DFT results

Experimentally, unstrained HfO2 (P21/c) has a volume of 11.53 Å³/atom (diffraction). PBE gives monoclinic HfO2 (-3% biaxial strain in the (100) plane) a volume per atom of 11.4 Å3/atom. PW91 gives Sr2ZrTiO6 (I4/m) (at 1.5 GPa) a calculated minimum vertical band gap of 2.792 eV. MACE-MPA-0 (machine-learned potential) predicts that Hf2TaTiO8 (P-4m2, No. 115) has a volume per atom of 10.9 Å3/atom. PBE gives La2RuAlO6 (P4/mmm, No. 123) (at 3 GPa) (remark: doubtful) a total magnetic moment per atom of 0.06 Bohr magnetons per atom. LDA predicts that Ga5Al3As4Sb4 (Cm, No. 8) (+1% uniaxial strain along [100]) has a unit-cell edge length a of 28.38 Å, a lattice constant b of 4.119 Å, a c-axis length of 7.140 Å, a mass density of 5.012 g/cm^3, an avg. NN distance r_NN of 2.500 Å and a shortest bond length from Sb to its first coordination sphere of 2.561 Å. PET-OMAD-S (machine-learned potential) predicts that ZrMoSiGe (P4/mmm, No. 123) has a volume per atom of 16.0 Å3/atom. PBE gives ordered Sn0.5Si0.5O2 (P63, No. 173) (-3% biaxial strain in the (0001) plane, other dimensions held) a strain energy per atom of 7.530 meV/atom and a mean in-plane stress (negative in compression) of -1.998 GPa. In the lab, unstrained LuH2 (Fm-3m) shows a volume of 10.62 Å³/atom (diffraction). r²SCAN+D3(BJ) predicts that fluorite-type LuH2 (Fm-3m, No. 225) (+0.75% biaxial strain in the (110) plane) has a volume per atom of 10.4 Å3/atom. r2SCAN gives L21 MnPd2Ge a near-Fermi-level density of states (DOS, window half-width ≈ 0.2 eV) of 0.419 states/eV per atom, an average Fermi velocity of 7.130 10⁵ m/s, a spin polarization P close to the Fermi level of -3.13 % and a max. atomic spin moment m_s of 4.108 μ_B. r²SCANh gives SrCd2As2 (P-3m1, No. 164) (+3% uniaxial strain along [1-100], other dimensions held) a calculated E_gap of 1.06 eV. Experiment gives unstrained SrFe2P2 (I4/mmm) a band gap of 0 eV (a metal, no gap). rSCAN gives SrFe2P2 (I4/mmm) (on the lattice of SrFe2As2) a calculated E_gap of 0.00 eV. Measurements on MnCo2Ge (Fm-3m) find a = 5.743 Å (L2_1 full Heusler). PBEsol predicts that L21 MnCo2Ge has a mass density of 8.953 g/cm^3, an avg. NN distance r_NN of 2.454 Å, a unit-cell edge length a of 5.668 Å and an average nearest-neighbor distance at the 8-coordinate Ge site of 2.454 Å. PBEsol predicts that Ta2Nb4AsP5 (Imm2, No. 44) (-1.5% biaxial strain in the (001) plane) has a unit-cell edge length a of 3.277 Å, a lattice constant b of 3.292 Å, a c-axis length of 34.61 Å, a mass density of 8.570 g/cm^3, an avg. NN distance r_NN of 2.511 Å and a shortest bond length from Nb to its first coordination sphere of 2.502 Å. PBE+D3(BJ) predicts that HfSSe (P3m1, No. 156) (+4.5% uniaxial strain along [0001]) has a unit-cell edge length a of 3.650 Å, a c-axis length of 6.192 Å, a mass density of 6.729 g/cm^3, an avg. NN distance r_NN of 2.582 Å, a shortest bond length from Hf to its first coordination sphere of 2.536 Å and a longest Hf bond length in the first coordination shell of 2.672 Å. PET-OMat-S (machine-learned potential) predicts that CoAuGe2 (Pmn21, No. 31) (-1.5% uniaxial strain along [100]) has a strain energy per atom of 0.470 meV/atom and a uniaxial tensile stress (negative in compression) of -0.626 GPa. r2SCAN gives ordered Hg0.2Zn0.8Te (I-4, No. 82) a volume per atom of 29.8 Å3/atom. As measured, Pt (Fm-3m) has a volume of 15.08 Å³/atom (diffraction). WC gives Pt (Fm-3m) a volume per atom of 15.1 Å3/atom. PBEsol gives CsCl-type AuMn (remark: not the ground state) a volume per atom of 15.9 Å3/atom. GFN1-xTB (tight binding) gives ordered AlP0.25As0.75 (Pmm2, No. 25) a θ_D^el of 352.7 K. PBE predicts that NbZrO4 (P-4m2, No. 115) (-1% biaxial strain in the (110) plane) has a unit-cell edge length a of 3.586 Å, a c-axis length of 5.125 Å, a mass density of 6.252 g/cm^3, an avg. NN distance r_NN of 2.060 Å, a shortest bond length from O to its first coordination sphere of 2.046 Å and a longest O bond length in the first coordination shell of 2.075 Å. As measured, HGaO2 (Pnma) has a formation enthalpy of -705.1 kJ/mol (powder, from solubility measurements and heat-capacity entropy). MACE-MPA-0 (machine-learned potential) gives HGaO2 (P213) a ΔE_f of -1.61 eV atom⁻¹. PBE+D3(BJ) predicts that PtS2 (P63mc, No. 186) (on the lattice of SnS2) (remark: doubtful) has a static relative permittivity of 12.6. PBE predicts that ordered Si0.5Ge2.5N4 (I-4, No. 82) (-2% biaxial strain in the (001) plane) has a strain energy per atom of 7.478 meV/atom and a mean in-plane stress (negative in compression) of -5.098 GPa. When Sn3N4 (Fd-3m) is measured, the bulk modulus is 158 GPa (powder, high-pressure X-ray diffraction in argon). PBE gives Sn3N4 (I-43d, No. 220) a B_0 of 70 GPa.